Computed values

Within GGA-PBEsol, CdNi3O4 (Pm-3m) (-0.5% axial strain in the [111] direction) (remark: doubtful) is found to have a density of states within about 0.2 eV of the Fermi level of 0.845 states/eV per atom, a spin polarisation near the Fermi level of -14.03 %, a largest spin moment on one atom of 0.446 μB and an energy relative to the unstrained cell of 0.081 meV/atom.

Within DFT-LDA, titanium(IV) oxide(B) (-2% axial strain in the [010] direction) is found to have a calculated band gap of 2.76 eV. In experiments on TiO2 (TiO2 (B), C2/m), the band gap is 3.0 eV (n-type).

NaFeO2 (sodium ferrite) (C2/m) (+1% axial strain in the [001] direction) was studied in GGA-PBEsol, where its volume equals 10.5 Å³ per atom. When unstrained NaFeO2 (Pna21) is measured, the volume is 13.60 Å³/atom (diffraction).

Within SevenNet-l3i5 (machine-learned potential), ordered In1.5Al0.5O3 (R3) (-1.6% axial strain in the [0001] direction) is found to have a volume of 11.8 Å³ per atom.

PtRh (R-3m) (under +2.4% shear between [1-100] and [11-20]) was studied in GGA-PBEsol (remark: without LO-TO splitting), where its highest zone-center phonon frequency equals 232 cm⁻¹.

γ-calcium orthosilicate (Pnma) was studied in SevenNet-0 (machine-learned potential), where its formation energy equals -3.12 eV per atom. Measurements on it find a formation enthalpy of -539 kcal/mol (γ, single crystal, 298 K).

CdCl4Sn (C2/m) (lattice parameters set to PbSnCl4 values) was studied in DFT-LDA, where its mean electron effective mass equals 0.88 electron masses.

Within GGA-PBEsol, Al5Co3Cu4 (Cmm2) is found to have a density of states within about 0.4 eV of the Fermi level of 0.550 states/eV per atom, a spin polarisation near the Fermi level of -25.89 % and a largest spin moment on one atom of 1.244 μB.

Within GGA-PBE, tetragonal Ge3Nb5 (under biaxial strain of -1.5% in the (110) plane) is found to have a density of states within about 0.4 eV of the Fermi level of 0.443 states/eV per atom, an energy relative to the unstrained cell of 8.788 meV/atom and a mean in-plane stress, positive in tension of -5.454 GPa.

AlBN2 (Pmma) (under 4.5 GPa) was studied in r2SCAN meta-GGA, where its calculated band gap equals 2.63 eV.

Fe2Ni5Pt (P4/mmm) (+0.5% axial strain in the [001] direction) was studied in EAM (force field), where its energy relative to the unstrained cell equals 0.068 meV/atom and its uniaxial stress, positive in tension equals 0.398 GPa.

Al4C5Zr2 (R-3m) (under biaxial strain of -1.5% in the (0001) plane) was studied in PET-MAD-S 1.6 (machine-learned potential), where its volume equals 11.8 Å³ per atom. In experiments on unstrained Al4C5Zr2 (R3m), the volume is 11.86 Å³/atom (diffraction).